Task: estimate the DFT-r2SCAN result for a two-dimensional structure of alpha-GeS (4 layers).
Answer: CBM depth below vacuum 3.59 eV
Experiment gives GeS (Pnma) an electron affinity of 4.11 eV (photoemission ionisation energy minus band gap).

Task: estimate the HSE06@PBE result for the (001) face of SnAg2BaS4 (I222, #23) (8.3 Å film).
Answer: CBM depth below vacuum 3.74 eV

Q: What does PBE+D3(BJ) give for the (11-20) surface of BAlN2 (P3m1) (4.3 Å film)?
A: The CBM depth below vacuum is 3.08 eV.

Q: What does HSE06@PBE give for the (110) face of AlGaInP3 (C2221, #20) (15.9 Å film)?
A: The CBM depth below vacuum is 4.16 eV.

Q: What does PW91 give for the (110) face of CdMgO2 (P4/mmm, #123) (6.9 Å film)?
A: The CBM depth below vacuum is 3.87 eV.

Task: estimate the PBE+D3(BJ) result for a two-dimensional structure of PbGeAs2 (Cm, #8) (1 layer) (remark: doubtful).
Answer: CBM depth below vacuum 4.26 eV

Task: estimate the DFT-PBEsol result for the (010) face of BiK2SbTe4 (C2/m, #12) (4.5 Å film).
Answer: CBM depth below vacuum 2.77 eV

Q: What does DFT-HSE06 give for the (001) surface of Cd3SSe2 (Immm) (11.8 Å film)?
A: The CBM depth below vacuum is 4.94 eV.